Computed values

compound & symmetry & system & method & remark & result & measured \\
\hline
half-Heusler ZrCoSb & #216 & - & PBEsol & - & volume 18 Å³ per atom & - \\
CaCd$_{2}$P$_{2}$ & #164 & point defect Na$_\text{Ca}$, 1 in 6 & r2SCAN & - & calculated widest gap near the Fermi level 1.356 eV; calculated gap between filled and empty levels 0.000 eV & undoped CaCd2P2 (P-3m1): band gap 1.58 eV (powder, photoluminescence) \\
NbMo & #141 & (110) facet, 4.5 Å film & PBE & doubtful: the k-mesh, or the interpolation on it, may be too coarse & density of states within about 0.2 eV of the Fermi level 1.274 states/eV per atom & - \\
ZrC & #160 & (11$\bar{2}$0) facet, 6.6 Å film & PBE & - & mean distance to the nearest neighbour 2.160 Å; distance between the film's outermost nuclei 4.883 Å; shortest distance between two atoms 2.092 Å & - \\
ScInAlGaO$_{6}$ & #146 & - & MACE-MPA-0 (machine-learned potential) & - & elastic Debye temperature 582.0 K & - \\
t-barium tin tetrafluoride & - & - & r2SCAN+D3(BJ) & doubtful: it includes the strain energy of another functional's geometry & energy of formation -3.4 eV per atom & - \\
WMoTe4 & P-6m2 & neutral W vacancy, 24-atom cell, from the pure elements & rev-vdW-DF2 & - & defect formation energy 2.0 eV & - \\
YScInN$_{3}$ & - & (010) thin film, about 7 Å thick (on the ordered crystal's own axes) & WC & - & electron affinity 2.7 eV & - \\
CoNi2Si6 & P-3m1 & - & PBE & - & density of states within about 0.4 eV of the Fermi level 0.202 states/eV per atom & - \\
PtPdSi$_{2}$ & #31 & - & r2SCAN & - & density of states within about 0.2 eV of the Fermi level 0.255 states/eV per atom & - \\
BaPSe3 & P21/c & (010) surface, 16.3 Å film & MACE-MPA-0 (machine-learned potential) & - & surface energy 0.3 J/m² & - \\
GeSi5 & Imm2 & (100) surface, 7.8 Å film, hydrogen-capped & HSE06 & doubtful: the k-mesh, or the interpolation on it, may be too coarse & calculated smallest direct gap 1.944 eV & - \\
In$_{3}$NPAs & #44 & (100) facet, 8.0 Å film & SevenNet-0 (machine-learned potential) & - & surface energy 0.4 J/m² & - \\
CdHgBr4 & C2/m & sheet, 2 layers & PBEsol+D3 & - & calculated smallest direct gap 2.062 eV & - \\
Mn$_{2}$AlSb & #4 & - & revPBE & - & net moment 1.1 μB per atom & - \\
Ta$_{2}$Si & #140 & - & PBEsol & - & density of states within about 0.2 eV of the Fermi level 0.557 states/eV per atom & - \\